Calculated properties

WMo in P21/m by PET-OMat-S (machine-learned potential) → volume 16.0 A^3/atom
antiperovskite Ca₃SnO in No. 221, uniaxial strain ε = +1.5% along [001] by DFT-PBE → volume 23.0 A^3/atom; vs experiment: unstrained Ca3SnO (Pm-3m): volume 22.59 Å³/atom (diffraction)
InGaMgO₄ in No. 160, uniaxial strain ε = -0.5% along [0001] by DFT-PBEsol → volume 11.7 A^3/atom
CdCl2-type NiI₂ in No. 166 by rev-vdW-DF2 (remark: not the ground state) → volume 28.9 A^3/atom